First-principles data

periclase (MgO); DFT (LDA); TO phonon at Γ 408 cm⁻¹ [measured: zone-centre TO phonon = 401 cm⁻¹ (295 K, from oscillator fit to reflectance, infrared reflectance)]
cubic CaF2 (space group Fm-3m, no. 225); r2SCAN+D3; longitudinal speed of sound 6.84 km/s; transverse speed of sound 3.73 km/s; Debye temperature 520 K [measured: longitudinal speed of sound = 6.68 km/s (fluorite, isotropic polycrystalline average), transverse speed of sound = 3.664 km/s (fluorite, 298 K, Hill average of single-crystal constants, pulse ultrasonic), Debye temperature = 474 K (representative value)]
almandine (Fe3Al2Si3O12); DFT-HSE06; isotropic shear modulus 90.0 GPa; isotropic Young's modulus 230 GPa; isotropic Poisson's ratio 0.280; elastic constant C11 303 GPa; elastic constant C12 111 GPa; elastic constant C13 111 GPa [measured: shear modulus = 92.1 GPa (polycrystal, ultrasonic), Young's modulus = 241.8 GPa (almandine), Poisson's ratio = 0.27 (almandine, 298 K, average over crystal directions), C11 = 304.8 GPa (almandine garnet, single crystal, 293 K, natural garnet), C12 = 112.3 GPa (almandine garnet, single crystal, 293 K, natural garnet)]
hP12-WB2 (space group P63/mmc); HSEsol; energy of formation -0.4 eV per atom
α-Y; DFT-r2SCAN; bulk modulus 42 GPa [measured: bulk modulus = 41.3 GPa (275 K)]
CsCl-type LaAg (space group Pm-3m, no. 221); optB88-vdW; volume 28 Å³ per atom [measured: volume = 26.58 Å³/atom (diffraction)]
orthorhombic LuNiC2 (space group Amm2, no. 38); DFT-HSE06; energy of formation -0.4 eV per atom
Na2CdSnS4 (space group C2), on the r2SCAN+rVV10 structure; HISS; computed band gap 3.5 eV
triclinic NaCaB5O6(OH)6·5H2O (space group P-1, no. 2); r2SCANh; computed band gap 6.8 eV
C40 VSi2 (space group P6422, no. 181); optB88-vdW; spin moment of V 0.00 μB
AlB2-type ZrB2; BEEF-vdW; volume 10 Å³ per atom [measured: volume = 10.18 Å³/atom (diffraction)]
NiPS3 (space group C2/m); BEEF-vdW; volume 20 Å³ per atom
Na2SiO3 (space group Cmc21); r2SCAN+D3; energy of formation -2.6 eV per atom [measured: formation enthalpy = -1554.9 kJ/mol, or -2.6859 eV/atom (298 K)]
pyrite-type SiP2 (space group Pa-3, no. 205); MS2; volume 15 Å³ per atom [measured: volume = 15.36 Å³/atom (diffraction)]
Ni2VGa (space group Fm-3m); DFT-r2SCAN; spin moment of Ni 0.00 μB; spin moment of V 0.00 μB
cubic Li2ZnGe (space group F-43m, no. 216); B3LYP; computed band gap 0.8 eV